Calculated properties

According to PBEsol, β-SnS in Cmcm (-1% biaxial strain in the (100) plane) has a calculated band gap of 0.0 eV. Experimentally, unstrained SnS (alpha-SnS, orthorhombic Pnma) has a band gap of 1.05 eV.
According to PBE, the cadmium mercury zinc telluride CdHg<sub>2</sub>ZnTe<sub>4</sub> in Pmm2 (-1.2% uniaxial deformation along [001]) has a calculated band gap of 0.0 eV.
According to HSE06@PBE, the indium gallium aluminum nitride In<sub>2</sub>GaAlN<sub>4</sub> in P3m1 (+1.5% (11-20) biaxial strain) has a calculated band gap of 1.3 eV.
According to PBE+D4, GaAlAsSb in R3m has a calculated band gap of 0.4 eV.
According to HSE06, a 2D form of diantimony triselenide has a calculated band gap of 1.0 eV.
At the PBE level, S<sub>2</sub>MoO<sub>9</sub> in P4/mmm shows a calculated band gap of 0.0 eV.
According to PBE, the Mg-Sc-V-Cd compound MgSc<sub>2</sub>V<sub>2</sub>Cd in Cmmm has a calculated band gap of 0.0 eV.
At the r²SCAN+D3(BJ) level, AlBNP in P-6m2 shows a calculated band gap of 0.9 eV.
At the r2SCAN level, the molybdenum germanide MoGe in P2<sub>1</sub>3 (-1% (001) biaxial strain) shows a calculated band gap of 0.0 eV.
At the PBEsol level, marcasite-type ruthenium diphosphide in Pnnm shows a calculated band gap of 0.5 eV. Measurements on it find an optical gap of 0.8 eV (298 K).
At the PBEsol level, iron monoboride in Pnma (-1.2% uniaxial deformation along [010]) shows a calculated band gap of 0.0 eV. As measured, unstrained FeB (Pnma) has a band gap of 0 eV (a metal, no gap).
At the GW (G0W0 from PBE) level, W<sub>2</sub>S<sub>3</sub>Se in P3m1 (1.5 GPa) shows a calculated band gap of 1.1 eV.
At the LAK level, the zirconium hafnium oxide ZrHfO<sub>4</sub> in P-4m2 shows a calculated band gap of 5.0 eV.
At the HSE06@PBE level, LiYPCl in R3m (+2.25% biaxial strain in the (0001) plane, other dimensions held) shows a calculated band gap of 2.9 eV.
At the MS2 level, Mo<sub>2</sub>S<sub>3</sub>Se in P3m1 shows a calculated band gap of 0.8 eV. In the lab, Mo2S3Se (alloy, P63/mmc) shows an optical gap of 1.79 eV (1 layer, photoluminescence).
At the WC level, SrTi<sub>2</sub>GeO<sub>6</sub> in P4/mmm (2 GPa) shows a calculated band gap of 2.0 eV.
According to HSE06@PBE, spinel ZnIn2O4 in Fd-3m (+1% biaxial strain in the (001) plane) has a calculated band gap of 2.6 eV.
At the HSE06@PBE level, MgCdSiGeO<sub>6</sub> in R3 (+0.75% (0001) biaxial strain) shows a calculated band gap of 4.3 eV.
According to r2SCAN, HfZrTi4N6 in C2/m (+2.4% uniaxial strain along [001]) has a calculated band gap of 0.0 eV.
According to PBEsol, the lutetium gallium oxide LuGaO<sub>3</sub> in P3m1 (-3.6% (0001) biaxial strain) (remark: doubtful) has a calculated band gap of 1.7 eV.
At the GW (G0W0 from PBEsol) level, anatase titanium(IV) oxide in I4<sub>1</sub>/amd (+0.5% uniaxial deformation along [110]) shows a calculated band gap of 3.6 eV. When unstrained TiO2 (anatase, I41/amd) is measured, the band gap is 3.2 eV.
According to HSE06@PBE, ditantalum pentoxide in Pmmn (uniaxially strained by -2.25% along [010], zero transverse strain) has a calculated band gap of 4.2 eV. As measured, unstrained Ta2O5 (phase not stated) has a band gap of 4.0 eV.
According to PBE, the Co-Ni-Cu-Al compound Co<sub>2</sub>Ni<sub>2</sub>Cu<sub>4</sub>Al<sub>7</sub> in P3m1 (-3.6% (0001) biaxial strain) has a calculated band gap of 0.0 eV.
At the PBEsol level, cinnabar-type mercury(II) selenide shows a calculated band gap of 0.5 eV. Experimentally, HgSe (F-43m) has a band gap of 0.0 eV (zero-gap material).
According to PBE, CdZn3S4 in P3m1 has a calculated band gap of 1.5 eV. Experimentally, Cd0.25Zn0.75S (alloy, P63mc) has a band gap of 3.2 eV (film, optical absorption).
At the r2SCAN level, orthorhombic barium metatitanate ((100) plane strained biaxially by +2.4%, remaining dimensions unchanged) shows a calculated band gap of 2.8 eV. When unstrained BaTiO3 (tetragonal, P4mm) is measured, the band gap is 3.2 eV (approximate).
At the HSE06@PBE level, orthorhombic tridymite (silicon(IV) oxide) in C222<sub>1</sub> (+2% (001) biaxial strain) shows a calculated band gap of 7.3 eV. In experiments on unstrained SiO2 (quartz, P3121), the band gap is 9.0 eV (approximate).
At the PBEsol level, SrY2Si2 in P4mm (+1% uniaxial strain along [001]) shows a calculated band gap of 0.0 eV.
According to PBE0, BaPbSn2O6 in Amm2 (on the lattice of SrPbSn2O6) has a calculated band gap of 3.3 eV.
According to GW (G0W0 from PBE), K2Sn2AsSb in P3m1 (remark: doubtful: the step to a band edge, which was taken from another method's bands, may not hold here) has a calculated band gap of 0.2 eV.
At the HSE06@PBE level, Mo<sub>4</sub>S<sub>5</sub>Se<sub>3</sub> in P3m1 (+2% (0001) biaxial strain) shows a calculated band gap of 0.7 eV.
According to PBEsol, Li<sub>2</sub>CdSiSe<sub>4</sub> in I-4 ((001) plane strained biaxially by +2.4%, remaining dimensions unchanged) has a calculated band gap of 2.2 eV.